Simulation summary

| crystal | space group | case | method | remark | result | observed |
|---|---|---|---|---|---|---|
| CaAl2Ge2 | P-3m1 | (11-20) surface, 6.3 Å film | PBEsol+D3(BJ) | doubtful | work function 4.1 eV | - |
| tetragonal CuNi | P4/nmm | (001) facet, 7.0 Å thick | DFT (PBEsol) | - | magnetic moment per atom 0.2 Bohr magnetons per atom | - |
| monoclinic ordered Ge$_{0.75}$Si$_{0.25}$O$_2$ | C2/m | - | PBE+rVV10L | - | calculated width of the largest electronic gap close to E$_F$ 2.478 eV; calculated E$_{LUMO}$ − E$_{HOMO}$ 2.478 eV | - |
| tetragonal AlCoCu | I4mm | (110) facet, 10.0 Å thick | DFT-LDA | - | work function 5.0 eV | - |
| orthorhombic CaO$_4$S | Pmn2$_1$ | neutral Ca vacancy ($\mathrm{V_{Ca}}$), supercell size: 24 atoms | DFT (PBEsol) | - | average outward relaxation of the first-neighbor shell around the defect 0.016 Å; maximum change in position of a host atom 0.435 Å | - |
| cubic AuPt$_3$ | Pm-3m | - | DFT (PBE) | - | length of lattice vector a 4.011 Å; density 20.12 g/cm^3; average nearest-neighbor distance 2.836 Å; minimum nearest-neighbour distance 2.836 Å | - |
| tetragonal Hf$_2$KLaO$_6$ | I-42m | (100) facet, 11.4 Å thick | DFT (PBEsol) | - | ionization potential (IP) 6.0 eV | - |
| monoclinic CoCuNi | C2/m | (100) facet, 12.2 Å thick | DFT (PBEsol) | - | average nearest-neighbor distance 2.428 Å; separation of the film's two opposite outermost atomic planes 10.19 Å; minimum nearest-neighbour distance 2.350 Å | - |
| AuCuSn8 | C222 | - | WC | doubtful: it includes the strain energy of another functional's geometry | enthalpy of formation 0.0 eV atom⁻¹ | - |
| trigonal PdSeTe | P3m1 | - | DFT (PBEsol) | - | volume per atom 21 Å³ per atom | - |
| InCu3O2 | R-3m | neutral O vacancy, 24-atom cell, from the pure elements | DFT (PBEsol) | - | defect formation energy 2.1 eV | - |
| monoclinic N$_6$NbTi$_5$ | C2/m | (100) facet, 9.0 Å thick | DFT (PBEsol) | - | DOS within ~0.2 eV of E$_F$ 0.439 states/eV per atom | - |
| monoclinic ClCuTe$_2$ | P2$_1$/c | 2D form, 1L | PBE+D3(BJ) | - | ionization potential (IP) 5.0 eV | - |
| trigonal AlGa$_3$In$_2$N$_6$ | P3m1 | O-for-N substitution ($\mathrm{O_{N}}$) (site 6 of 6), 1 of 24 replaced | MACE-MPA-0 (machine-learned potential) | - | energy of substitution -2.1 eV | - |
| hexagonal AlCu | P-6m2 | (11-20) facet, 6.9 Å thick | DFT (PBEsol) | - | surface formation energy 1.3 J m⁻² | - |
| tetragonal As$_2$GeMg | I-42d | (110) facet, 6.3 Å thick | HSE06 hybrid DFT | - | ionization potential (IP) 5.5 eV | - |
| cubic SbZr | P2$_1$3 | (001) facet, 8.4 Å thick | BLYP | - | work function 3.4 eV | - |
| 3R-TaS2 | R3m | sheet, 4 layers | DFT-LDA | - | work function 6.2 eV | TaS2 (P63/mmc): work function 5.6 eV |
| tetragonal As$_4$Be$_2$GeSi | I-4 | Sb-for-Si substitution ($\mathrm{Sb_{Si}}$), 1 of 5 replaced | DFT (PBE) | doubtful: the moment doesn't fit the electron count, so bands are partly filled on this k-mesh | total magnetic moment per cell 0.501 μ_B; largest single-site spin moment (m$_{max}$) 0.039 μ_B | - |
| rhombohedral GaO$_4$TlZn | R3m | (11-20) facet, 5.1 Å thick | PBE+D3(BJ) | - | ionization potential (IP) 5.9 eV | - |
| rhombohedral ordered Hg$_{0.5}$Zn$_{0.5}$Te | R3m | (11-20) facet, 6.7 Å thick | DFT (PBE) | - | EA 3.8 eV | - |
| trigonal Al$_6$As$_3$P$_2$Sb | P31m | - | PET-MAD-S 1.6 (machine-learned potential) | - | enthalpy of formation -0.6 eV atom⁻¹ | - |
| L10 FeNi | P4/mmm | (110) facet, 8.7 Å thick | DFT (PBEsol) | - | magnetic moment per atom 1.7 Bohr magnetons per atom | - |
| MnCoNi6 | P4/mmm | - | PBE+rVV10L | - | DOS within ~0.4 eV of E$_F$ 1.167 states/eV per atom; spin polarization ratio near the Fermi energy -45.62 %; largest single-site spin moment (m$_{max}$) 3.254 μ_B | - |
| FeB-type NiY | - | - | DFT-LDA | - | DOS within ~0.4 eV of E$_F$ 0.756 states/eV per atom | - |
| monoclinic AsIn$_4$P$_2$Sb | Pm | neutral P-on-As antisite defect ($\mathrm{P_{As}}$), supercell size: 32 atoms | DFT (PBE) | - | calculated E$_{LUMO}$ − E$_{HOMO}$ 0.000 eV | - |
| rhombohedral Al$_2$InO$_6$Y | R3 | - | MACE-MPA-0 (machine-learned potential) | - | volume per atom 11 Å³ per atom | - |
| Ruddlesden–Popper KLaO$_4$Ti | - | (100) facet, 7.6 Å thick | PET-MAD-S 1.6 (machine-learned potential) | - | surface formation energy 0.9 J m⁻² | - |
| triclinic Mo$_2$NbS$_8$W | P1 | Bi-for-S substitution ($\mathrm{Bi_{S}}$) (site 6 of 8), 1 of 16 replaced | PET-MAD-S 1.6 (machine-learned potential) | doubtful: it includes the strain energy of another functional's geometry | energy of substitution 2.1 eV | - |
| monoclinic GeHfO$_4$ | P2$_1$/m | (010) facet, 7.8 Å thick | DFT (PBE) | - | EA 3.1 eV | - |
| A15 Nb$_3$Pt | Pm-3n | Zr-for-Nb substitution ($\mathrm{Zr_{Nb}}$), 1 of 24 replaced | DFT (PBE) | - | DOS within ~0.4 eV of E$_F$ 1.006 states/eV per atom | - |
| Mg | - | (10-11)-oriented slab, ~11 Å thick, outermost Mg replaced by Cd | DFT (PBE) | - | DOS within ~0.2 eV of E$_F$ 0.437 states/eV per atom | - |